First-principles data

PBEsol predicts that Sr2Zn4Ga3Sn (P-4m2) (-2.4% biaxial strain in the (110) plane) has a D(E) averaged from about 0.2 eV below to about 0.2 eV above E_F of 0.348 states/eV per atom, a strain energy of 8.053 meV atom⁻¹ and a direction-averaged in-plane stress σ_ip (positive for tension) of -2.734 GPa.

PBEsol gives PbVNO2 (P4/mmm, no. 123) (in the PbTaNO2 lattice) a D(E) averaged from about 0.2 eV below to about 0.2 eV above E_F of 0.394 states/eV per atom and a largest local magnetic moment (spin contribution) of 0.000 μB.

r2SCAN predicts that Sc5P4Se (Immm) (on the lattice of Sc5As4Se) has a D(E) averaged from about 0.2 eV below to about 0.2 eV above E_F of 0.203 states/eV per atom.

LDA gives MnPt5Sb (P4/mmm, no. 123) (in the MnCu5Sb lattice) a D(E) averaged from about 0.2 eV below to about 0.2 eV above E_F of 0.683 states/eV per atom, a spin polarization ratio near the Fermi energy of -9.53 %, a largest local magnetic moment (spin contribution) of 3.027 μB and an element-resolved orbital moment for the most magnetic element of 0.081 μB.

PBEsol predicts that FeAl (Pm-3m) (-2% uniaxial strain along [110]) has a D(E) averaged from about 0.2 eV below to about 0.2 eV above E_F of 1.089 states/eV per atom, an average v_F of 3.171 10⁵ m/s, a spin polarization ratio near the Fermi energy of -71.92 %, a largest local magnetic moment (spin contribution) of 0.709 μB, a strain energy of 4.150 meV atom⁻¹ and an applied uniaxial stress (σ > 0 for tension) of -5.849 GPa. When unstrained FeAl (Pm-3m) is measured, the ordered moment is 0 μB (for Fe).

PBEsol gives NbW4Mo5 (P4/mmm, no. 123) (ε_[001] = -1%, uniaxial) (remark: doubtful) a D(E) averaged from about 0.2 eV below to about 0.2 eV above E_F of 0.589 states/eV per atom.

HSE06 gives Mn2Fe3Ga4 (P-3m1, no. 164) (external pressure of 12 GPa) a D(E) averaged from about 0.2 eV below to about 0.2 eV above E_F of 0.236 states/eV per atom, a spin polarization ratio near the Fermi energy of -21.70 % and a largest local magnetic moment (spin contribution) of 3.723 μB.

r2SCAN predicts that Ti3V3Ir2 (R32, no. 155) has a D(E) averaged from about 0.2 eV below to about 0.2 eV above E_F of 0.829 states/eV per atom.